Q: What does r2SCAN give for cubic Ir4 Sn3 Zr4 in P-43m, No. 215?
A: The E_form is -0.56 eV/atom.

Task: estimate the r2SCAN result for hexagonal K1 Te1 in P6_3/mmc, No. 194.
Answer: calculated band gap 0.98 eV

Q: What does r2SCAN give for monoclinic Li2 O2 Pt1 in C2/m, No. 12?
A: The calculated smallest direct gap is 2.43 eV.

Q: What does HSE06 give for Ag3BiS3 in R3c?
A: The calculated band gap is 1.61 eV.

Task: estimate the r2SCAN+U result for triclinic Ni3 O8 Os2 in P1, No. 1.
Answer: E_form -1.18 eV/atom

Task: estimate the r2SCAN result for cubic Co2 In1 Zr1 in Fm-3m, No. 225.
Answer: E_form -0.30 eV/atom

Q: What does r2SCAN give for tetragonal ordered K0.5Na0.5H in P4/mmm, No. 123?
A: The E_form is -0.21 eV/atom.

In the lab, K1 Se6 U2 (Immm) shows a volume of 27.17 Å³/atom (153 K, diffraction).
Q: What does r2SCAN+rVV10 give for orthorhombic K1 Se6 U2 in Immm, No. 71?
A: The average volume per atom is 27.1 Å³ per atom.